Calculated properties

Formula & Space group & System & measured & Functional & Remark & Result \\
\hline
tantalum niobium carbide (TaNb$_3$C$_3$) & R3m, No. 160 & - & - & MACE-MPA-0 (machine-learned potential) & - & ΔE$_f$ -0.55 eV per atom \\
Mn-Ru-Ni-Al compound MnRuNiAl & F$\bar{4}$3m, No. 216 & +0.75% uniaxial strain along [001] & - & PBEsol & - & volume per atom 12.4 Å³ per atom \\
tantalum platinum nitride (Ta$_3$PtN) & Pm$\bar{3}$m, No. 221 & - & - & HSE06 & - & DOS near E$_F$ (about ±0.2 eV) 0.546 states/eV per atom; Hill shear modulus 74.88 GPa; VRH-averaged elastic modulus E 206.3 GPa; elastic modulus C$_{11}$ 366.1 GPa; elastic modulus C$_{12}$ 237.3 GPa; elastic modulus C$_{44}$ 82.82 GPa \\
Ba2CdWO6 & I4/m & at 4 GPa & Ba2CdWO6 (Fm-3m) at ambient pressure: highest zone-centre phonon = 845 cm⁻¹ (powder, Raman) & PBEsol & without LO-TO splitting & ω$_{max}$(Γ) 837 cm^-1 \\
rhombohedral Al$_4$C$_3$ & R$\bar{3}$m, No. 166 & +3.6% shear strain between [0001] and [11-20] & - & PBEsol & - & ΔE vs. the undeformed cell 4.874 meV per atom; shear stress 3.777 GPa \\
W-Mo compound W$_5$Mo$_4$ & I4/mmm, No. 139 & -3% biaxial strain in the (100) plane, other dimensions held & - & r²SCAN & - & lowest zone-center optical phonon frequency (negative if imaginary) 131.5 cm^-1 \\
strontium calcium oxide (SrCaO$_2$) & I4$_1$/amd, No. 141 & +3% uniaxial strain along [110], other dimensions held & - & PBEsol & - & lowest zone-center optical phonon frequency (negative if imaginary) 115.9 cm^-1; direction-averaged optical dielectric constant 3.859; direction-averaged n(0) 1.964 \\
rubidium lithium zinc selenide (RbLiZnSe$_2$) & I$\bar{4}$m2, No. 119 & - & - & B3PW91 & - & calculated minimum vertical band gap 3.258 eV \\
TaNbV2C3 & R3m & - & - & r²SCAN & - & D$_{calc}$ 8.778 g cm⁻³; average distance from each atom to its closest neighbor 2.096 Å; a 3.023 Å; length of lattice vector c 29.53 Å; mean first-shell distance ⟨R⟩ for the V site 2.072 Å \\
cadmium hafnium oxide (Cd$_2$HfO$_4$) & C2/m, No. 12 & +0.75% biaxial strain in the (001) plane & - & r²SCAN & - & ΔE vs. the undeformed cell 0.668 meV per atom; average in-plane stress (tensile positive) 1.040 GPa \\
nickel gold silicide (NiAu$_2$Si) & I4/mmm, No. 139 & - & - & PBEsol & - & DOS near E$_F$ (about ±0.2 eV) 0.554 states/eV per atom; mean Fermi speed 5.406 10⁵ m/s \\
Mn-Pd-Pt-Ni compound Mn$_3$Pd$_2$PtNi$_6$ & C2/m, No. 12 & - & - & SevenNet-0 (machine-learned potential) & - & Hill shear modulus 50.52 GPa; VRH-averaged elastic modulus E 133.7 GPa; max. Γ phonon freq. (computed cell) 242.4 cm^-1; ΔH$_{mix}$ relative to MnPtNi$_2$ (P4/mmm) and MnPdNi$_2$ (P4/mmm) -4.384 meV per atom; Voigt-Reuss-Hill Poisson ratio ν$_{VRH}$ 0.324; v$_L$ (polycrystal) 4.357 km/s \\
In$_3$AlN$_3$As & Pm, No. 6 & - & - & PET-MAD-S 1.6 (machine-learned potential) & - & ΔE$_f$ -0.23 eV per atom \\
ZrMo2SiC4 & P3m1 & - & - & HSE06 & - & volume per atom 12.7 Å³ per atom \\
Zr-V-Hf compound ZrV$_4$Hf & F$\bar{4}$3m, No. 216 & on the lattice of ZrV4W & - & r²SCAN & doubtful: the average over energy may be far from the value at the Fermi level itself, and can even change the other way & DOS near E$_F$ (about ±0.2 eV) 1.759 states/eV per atom \\
barium palladium oxide (Ba$_2$PdO$_4$) & Cmmm, No. 65 & - & - & r²SCAN & doubtful & conduction-band effective mass 3.04 m₀ \\
Ag$_3$AuTeSe & R3, No. 146 & -1.6% biaxial strain in the (0001) plane & - & M08-HX & - & calculated band gap E$_g$ 3.62 eV \\
Zr-Pd-Cd compound ZrPd$_2$Cd & Fm$\bar{3}$m, No. 225 & - & - & sX-LDA & - & calculated band gap E$_g$ 0.00 eV \\
lutetium sodium gallium sulfide (LuNa$_2$GaS$_4$) & I$\bar{4}$, No. 82 & on the lattice of LuAg2GaS4 & - & r²SCAN & without LO-TO splitting & ω$_{max}$(Γ) 381 cm^-1 \\
Cr-Ru-Ga compound CrRu$_2$Ga & Fm$\bar{3}$m, No. 225 & - & - & LDA & without LO-TO splitting & ω$_{max}$(Γ) 247 cm^-1 \\
indium aluminum arsenide (InAl$_3$As$_4$) & P$\bar{4}$3m, No. 215 & - & - & DD-r²SCANH & - & calculated minimum vertical band gap 2.312 eV \\
barium lutetium oxide (Ba$_3$Lu$_4$O$_9$) & R32, No. 155 & - & Ba3Lu4O9 (R3): volume = 16.24 Å³/atom (diffraction) & r²SCAN+D3(BJ)-ATM & - & volume per atom 16.0 Å³ per atom \\
scandium zirconium sulfide (ScZrS) & P4/nmm, No. 129 & - & - & PBEsol & - & lowest zone-center optical phonon frequency (negative if imaginary) 87.67 cm^-1 \\
vanadium chromium boride (VCr$_3$B$_2$) & Fmm2, No. 42 & +1.6% uniaxial strain along [001], other dimensions held & - & HSE06 & - & DOS near E$_F$ (about ±0.2 eV) 0.479 states/eV per atom; ΔE vs. the undeformed cell 4.489 meV per atom; σ$_{uniaxial}$ (tensile > 0) 9.093 GPa \\